Calculated properties

cubic EuH2 (europium(II) hydride) in Fm-3m was studied in PBEsol, where its mean Fermi velocity equals 1.125 10⁵ m/s and its largest spin moment on one atom equals 6.491 μB.
Within r²SCAN+rVV10, orthorhombic Pb4Te3S in Cmmm is found to have a density of states within about 0.4 eV of the Fermi level of 0.244 states/eV per atom.
Ni in Fm-3m was studied in LDA, where its density of states within about 0.2 eV of the Fermi level equals 1.784 states/eV per atom, its mean Fermi velocity equals 2.709 10⁵ m/s, its spin polarisation near the Fermi level equals -79.75 % and its largest spin moment on one atom equals 0.632 μB. As measured, it has an ordered moment of 0.6 μB (for Ni, reduced to saturation at 0 K).
Within PBE, Zr3Mn in P4/mmm is found to have an energy of formation of -0.01 eV/atom.